At the GGA-PBEsol level, PbCd2SeTe2 (Imm2) (at 2 GPa) shows a volume of 34 Å³ per atom.
According to r²SCAN, rock-salt HfC (Fm-3m) (at 20 GPa) has a volume of 12 Å³ per atom.
According to WC, Al2PAs (R3m) has a volume of 22 Å³ per atom.
At the rev-vdW-DF2 level, SbBN2 (P-6m2) shows a volume of 16 Å³ per atom.
When AlSb (F-43m) is measured, the volume is 28.86 Å³/atom (diffraction). According to SevenNet-l3i5+D3(BJ) (machine-learned potential), wurtzite AlSb (P63mc) has a volume of 29 Å³ per atom.
At the LDA level, Sn2Ge5Si (P3m1) shows a volume of 25 Å³ per atom.
According to GGA-PBEsol, Ru2GeSi (P2_1) (+1% biaxial strain in the (001) plane) has a volume of 14 Å³ per atom.
According to r²SCAN, HfVMo2N4 (Pmm2) has a volume of 10 Å³ per atom.
According to LDA, CuCo2BiO4 (C2/m) has a volume of 11 Å³ per atom.
According to GGA-PBE, Al2CTe (R3m) (-2% uniaxial strain along [1-100]) has a volume of 19 Å³ per atom.
Experimentally, NiFe (P4/mmm) has a volume of 11.49 Å³/atom (diffraction). According to EAM (force field), L10 NiFe has a volume of 11 Å³ per atom.
According to GFN1-xTB (tight binding), In2GaAlN4 (P3m1) (P3m1 order with 40% unlike pairs) has a volume of 15 Å³ per atom.
At the GFN1-xTB (tight binding) level, GeSi5 (I-4m2) (at 1 GPa) shows a volume of 22 Å³ per atom.
At the GGA-PBEsol level, Ga2PAs (Cm) (+1.6% uniaxial strain along [001]) shows a volume of 21 Å³ per atom.
At the BLYP level, NbV2MoS6 (R3) (+1% biaxial strain in the (0001) plane) (remark: doubtful: it relaxed to a cell whose proportions differ from the given one's by over 8%) shows a volume of 19 Å³ per atom.
Experimentally, unstrained ZrO2 (P42/nmc) has a volume of 11.16 Å³/atom (diffraction). According to GGA-PBEsol, ZrO2 (P4_2/nmc) (+2% uniaxial strain along [001]) has a volume of 11 Å³ per atom.
At the GGA-PBE level, PdAgAuIn (P3m1) shows a volume of 19 Å³ per atom.
Measurements on Ta2O5 (Pmmm) find a volume of 12.73 Å³/atom (diffraction). At the GGA-PBE level, Ta2O5 (I4/mmm) shows a volume of 19 Å³ per atom.
According to rev-vdW-DF2, SnGe3S4 (Pm) has a volume of 22 Å³ per atom.
Measurements on SiC (R3m) find a volume of 10.34 Å³/atom (51-layer polytype, diffraction). At the SevenNet-0 (machine-learned potential) level, 51R-SiC (R3m) shows a volume of 10 Å³ per atom.
At the r²SCAN+D3(BJ) level, K2NaAsCl6 (Fm-3m) (at 2 GPa) shows a volume of 25 Å³ per atom.
According to MACE-MPA-0 (machine-learned potential), Sr2PbNbO6 (I4/m) has a volume of 15 Å³ per atom.
At the PBE+D3(BJ) level, Hg2Au2O5 (P-3m1) shows a volume of 14 Å³ per atom.
According to GGA-PBE, TaGe (F-43m) has a volume of 25 Å³ per atom.
At the GGA-PBE level, Co15Au4Sb (P4/mmm) shows a volume of 13 Å³ per atom.
When unstrained WSe2 (P63/mmc) is measured, the volume is 20.15 Å³/atom (diffraction). At the PBE+D3(BJ) level, 2H-WSe2 (P6_3/mmc) (-1% biaxial strain in the (0001) plane) shows a volume of 19 Å³ per atom.
According to PET-OMat-S (machine-learned potential), CuAu-ordered GaAlN2 (-3% uniaxial strain along [001]) has a volume of 11 Å³ per atom.
According to GGA-PBE, GaAlSb2 (R3m) (at 0.5 GPa) has a volume of 30 Å³ per atom.
According to GFN1-xTB (tight binding), Mo3WS8 (Imm2) (+0.5% biaxial strain in the (010) plane) (remark: doubtful: it relaxed to a cell whose proportions differ from the given one's by over 8%) has a volume of 18 Å³ per atom.
At the PET-OMat-S (machine-learned potential) level, CaZrMn4Si4 (C2/m) shows a volume of 15 Å³ per atom.
In the lab, BaTiO3 (Pm-3m) shows a volume of 13.61 Å³/atom (diffraction). At the MS2 level, cubic BaTiO3 (Pm-3m) shows a volume of 13 Å³ per atom.
According to MACE-MPA-0 (machine-learned potential), La2ScRuO6 (P4/mmm) (at 1.5 GPa) has a volume of 13 Å³ per atom.